First-principles data

Task: estimate the DFT (PBEsol) result for In2AlP3 (I-4m2, #119) (on the lattice of In2AlAs3).
Answer: shear modulus (Hill average) 34.16 GPa, Young's modulus (Hill average) 81.02 GPa, elastic constant C11 94.16 GPa, elastic constant C12 8.96 GPa and elastic constant C13 26.62 GPa

Task: estimate the rigid-ion Morse (force field) result for BaSrZr2O6 (Pmm2, #25) (remark: doubtful).
Answer: shear modulus (Hill average) 101.7 GPa, Young's modulus (Hill average) 257.0 GPa, elastic constant C11 387.0 GPa, elastic constant C12 78.60 GPa, elastic constant C13 77.21 GPa and elastic constant C33 387.9 GPa

Q: What does EAM (force field) give for bcc tantalum?
A: The shear modulus (Hill average) is 68.18 GPa, the Young's modulus (Hill average) is 182.9 GPa, the elastic constant C11 is 261.0 GPa, the elastic constant C12 is 158.1 GPa and the elastic constant C44 is 82.33 GPa.
As measured, it has a shear modulus of 69.2 GPa (bcc), a Young's modulus of 186.2 GPa (bcc), a C11 of 267 GPa (bcc), a C12 of 160.8 GPa (single crystal, 300 K) and a C44 of 82.5 GPa (single crystal).

Task: estimate the PET-OMat-S (machine-learned potential) result for antifluorite Na2Se (Fm-3m).
Answer: shear modulus (Hill average) 12.57 GPa, Young's modulus (Hill average) 32.30 GPa, elastic constant C11 42.17 GPa, elastic constant C12 16.46 GPa, elastic constant C44 12.38 GPa and Poisson's ratio (Hill average) 0.285

Task: estimate the LAK result for ReO3-type tungsten trioxide.
Answer: shear modulus (Hill average) 133.5 GPa, Young's modulus (Hill average) 341.5 GPa, elastic constant C11 658.4 GPa, elastic constant C12 57.23 GPa and elastic constant C44 72.03 GPa

Task: estimate the DFT (PBE) result for Al3P2Sb (Imm2, #44) (on the lattice of Ga3P2Sb).
Answer: shear modulus (Hill average) 39.68 GPa, Young's modulus (Hill average) 99.97 GPa, Poisson's ratio (Hill average) 0.260, longitudinal speed of sound in a polycrystal 6.272 km/s and transverse speed of sound in a polycrystal 3.573 km/s

Task: estimate the PET-OMAD-S (machine-learned potential) result for In3Ga5Sb8 (Pm, #6).
Answer: shear modulus (Hill average) 23.17 GPa and Young's modulus (Hill average) 59.16 GPa

Q: What does DFT (PBEsol) give for Ga3P2Sb (I-4m2, #119)?
A: The shear modulus (Hill average) is 42.60 GPa, the Young's modulus (Hill average) is 106.5 GPa, the elastic constant C11 is 137.7 GPa, the elastic constant C12 is 24.93 GPa and the elastic constant C13 is 50.44 GPa.

Q: What does PBE+D3 give for GeSSe (P3m1, #156)?
A: The shear modulus (Hill average) is 21.56 GPa, the Young's modulus (Hill average) is 53.88 GPa, the elastic constant C11 is 131.0 GPa, the elastic constant C12 is 36.24 GPa, the elastic constant C13 is 12.84 GPa and the elastic constant C33 is 28.48 GPa.

Task: estimate the PET-MAD-S 1.6 (machine-learned potential) result for SnSi2 (Cm, #8).
Answer: shear modulus (Hill average) 37.32 GPa and Young's modulus (Hill average) 94.18 GPa

Task: estimate the PET-OMat-S (machine-learned potential) result for NiSnV2O8 (C2/m, #12).
Answer: shear modulus (Hill average) 47.21 GPa, Young's modulus (Hill average) 117.6 GPa, Poisson's ratio (Hill average) 0.246, longitudinal speed of sound in a polycrystal 5.706 km/s, transverse speed of sound in a polycrystal 3.312 km/s and elastic Debye temperature 464.2 K

Q: What does SevenNet-l3i5 (machine-learned potential) give for InGaSb2 (P3m1, #156)?
A: The shear modulus (Hill average) is 14.46 GPa, the Young's modulus (Hill average) is 38.04 GPa, the elastic constant C11 is 56.55 GPa, the elastic constant C12 is 26.85 GPa, the elastic constant C13 is 20.81 GPa and the elastic constant C33 is 58.27 GPa.

Task: estimate the SevenNet-0 (machine-learned potential) result for ZrSiC2 (P63mc).
Answer: shear modulus (Hill average) 61.59 GPa, Young's modulus (Hill average) 166.1 GPa, elastic constant C11 287.8 GPa, elastic constant C12 141.6 GPa, elastic constant C13 119.0 GPa and elastic constant C33 313.1 GPa

Task: estimate the SevenNet-0 (machine-learned potential) result for SrZnSi2O6 (C2/c, #15).
Answer: shear modulus (Hill average) 50.80 GPa, Young's modulus (Hill average) 129.8 GPa, Poisson's ratio (Hill average) 0.278, longitudinal speed of sound in a polycrystal 6.285 km/s, transverse speed of sound in a polycrystal 3.487 km/s and elastic Debye temperature 503.3 K

Task: estimate the PET-MAD-S 1.6 (machine-learned potential) result for LaPdAl3 (I4mm, #107).
Answer: shear modulus (Hill average) 36.50 GPa, Young's modulus (Hill average) 94.50 GPa, elastic constant C11 125.5 GPa, elastic constant C12 34.40 GPa, elastic constant C13 64.20 GPa and elastic constant C33 117.1 GPa

Task: estimate the DFT-LDA result for Ga3AsSb2 (I-4m2) (on the lattice of In3AsSb2) (remark: doubtful).
Answer: shear modulus (Hill average) 23.87 GPa, Young's modulus (Hill average) 50.74 GPa, elastic constant C11 52.02 GPa, elastic constant C12 0.36 GPa, elastic constant C13 5.45 GPa and elastic constant C33 47.51 GPa

Q: What does EAM (force field) give for Co3Pt2Ni3 (Pm, #6)?
A: The shear modulus (Hill average) is 58.76 GPa and the Young's modulus (Hill average) is 159.1 GPa.

Task: estimate the PET-OMAD-S (machine-learned potential) result for InAuP2 (R3m, #160).
Answer: shear modulus (Hill average) 11.69 GPa, Young's modulus (Hill average) 33.46 GPa, elastic constant C11 108.8 GPa, elastic constant C12 70.62 GPa, elastic constant C13 65.61 GPa and elastic constant C33 104.1 GPa

Task: estimate the MACE-MPA-0 (machine-learned potential) result for Co2Ag3 (R-3m, #166).
Answer: shear modulus (Hill average) 40.67 GPa, Young's modulus (Hill average) 109.4 GPa, elastic constant C11 213.8 GPa, elastic constant C12 113.5 GPa, elastic constant C13 61.91 GPa and elastic constant C33 173.8 GPa

Q: What does MACE-MPA-0 (machine-learned potential) give for ZnAl2P2I2 (C2, #5)?
A: The shear modulus (Hill average) is 12.57 GPa and the Young's modulus (Hill average) is 31.30 GPa.

Q: What does GFN1-xTB (tight binding) give for SC16 aluminum arsenide?
A: The shear modulus (Hill average) is 35.55 GPa, the Young's modulus (Hill average) is 90.64 GPa, the elastic constant C11 is 115.5 GPa, the elastic constant C12 is 42.86 GPa, the elastic constant C44 is 35.05 GPa and the Poisson's ratio (Hill average) is 0.275.
When AlAs (F-43m) is measured, the shear modulus is 42.4 GPa, the Young's modulus is 116 GPa and the Poisson's ratio is 0.27.

Task: estimate the MACE-MPA-0 (machine-learned potential) result for Ag2InGaO4 (P-6m2, #187).
Answer: shear modulus (Hill average) 37.04 GPa, Young's modulus (Hill average) 100.0 GPa, elastic constant C11 153.7 GPa, elastic constant C12 67.84 GPa, elastic constant C13 70.36 GPa and elastic constant C33 333.6 GPa

Task: estimate the PET-OMat-S (machine-learned potential) result for SnSi (P21).
Answer: shear modulus (Hill average) 25.35 GPa, Young's modulus (Hill average) 62.66 GPa, Poisson's ratio (Hill average) 0.236, Vickers hardness (empirical estimate) 3.828 GPa, longitudinal speed of sound in a polycrystal 3.827 km/s and transverse speed of sound in a polycrystal 2.250 km/s

Q: What does SevenNet-0+D3(BJ) (machine-learned potential) give for YSc4AlN6 (Cm)?
A: The shear modulus (Hill average) is 110.6 GPa, the Young's modulus (Hill average) is 282.5 GPa, the Poisson's ratio (Hill average) is 0.277, the longitudinal speed of sound in a polycrystal is 8.790 km/s, the transverse speed of sound in a polycrystal is 4.885 km/s and the elastic Debye temperature is 721.1 K.

Task: estimate the PET-OMat-S+D3(BJ) (machine-learned potential) result for zinc selenide (P4/nmm, #129).
Answer: shear modulus (Hill average) 20.95 GPa, Young's modulus (Hill average) 50.76 GPa, energy relative to the zinc blende structure 157.6 meV/atom and Poisson's ratio (Hill average) 0.211
When ZnSe (F-43m) is measured, the shear modulus is 29.1 GPa, the Young's modulus is 69.6 GPa and the Poisson's ratio is 0.28 (polycrystal, CVD).

Task: estimate the SevenNet-0+D3(BJ) (machine-learned potential) result for HfSn2SiO8 (C2/m).
Answer: shear modulus (Hill average) 98.22 GPa, Young's modulus (Hill average) 254.6 GPa, Poisson's ratio (Hill average) 0.296, longitudinal speed of sound in a polycrystal 6.916 km/s, transverse speed of sound in a polycrystal 3.724 km/s and elastic Debye temperature 553.6 K

Task: estimate the DFT (PBEsol) result for wurtzite HgTe (P63mc) (on the lattice of CdTe).
Answer: shear modulus (Hill average) 13.35 GPa, Young's modulus (Hill average) 36.53 GPa, elastic constant C11 65.05 GPa, elastic constant C12 40.37 GPa, elastic constant C13 31.94 GPa and elastic constant C33 77.41 GPa
In the lab, unstrained HgTe (F-43m) shows a shear modulus of 14.7 GPa and a Young's modulus of 39.4 GPa (290 K, Hill average from single-crystal stiffnesses).

Q: What does PET-OMAD-S (machine-learned potential) give for Sn2Ge3Si3 (R3m, #160)?
A: The shear modulus (Hill average) is 31.33 GPa, the Young's modulus (Hill average) is 80.55 GPa, the elastic constant C11 is 108.7 GPa, the elastic constant C12 is 40.82 GPa, the elastic constant C13 is 35.60 GPa and the elastic constant C33 is 121.9 GPa.

Q: What does PET-MAD-S 1.6 (machine-learned potential) give for NbW3CN3 (P3m1)?
A: The shear modulus (Hill average) is 138.6 GPa, the Young's modulus (Hill average) is 359.9 GPa, the elastic constant C11 is 478.4 GPa, the elastic constant C12 is 188.2 GPa, the elastic constant C13 is 181.4 GPa and the elastic constant C33 is 632.1 GPa.

Task: estimate the PET-MAD-S 1.6 (machine-learned potential) result for Mg4GaSb (R-3m, #166).
Answer: shear modulus (Hill average) 32.08 GPa, Young's modulus (Hill average) 78.13 GPa, elastic constant C11 89.47 GPa, elastic constant C12 24.36 GPa, elastic constant C13 24.03 GPa and elastic constant C33 91.66 GPa

Q: What does MACE-MPA-0 (machine-learned potential) give for GdGa3O6 (Cm, #8)?
A: The shear modulus (Hill average) is 40.45 GPa, the Young's modulus (Hill average) is 109.5 GPa, the Poisson's ratio (Hill average) is 0.353, the longitudinal speed of sound in a polycrystal is 5.405 km/s, the transverse speed of sound in a polycrystal is 2.574 km/s and the elastic Debye temperature is 370.6 K.

Q: What does PET-OMAD-S (machine-learned potential) give for CuIn4GaS8 (F-43m)?
A: The shear modulus (Hill average) is 8.15 GPa, the Young's modulus (Hill average) is 23.58 GPa, the elastic constant C11 is 100.8 GPa, the elastic constant C12 is 60.48 GPa and the elastic constant C44 is 3.98 GPa.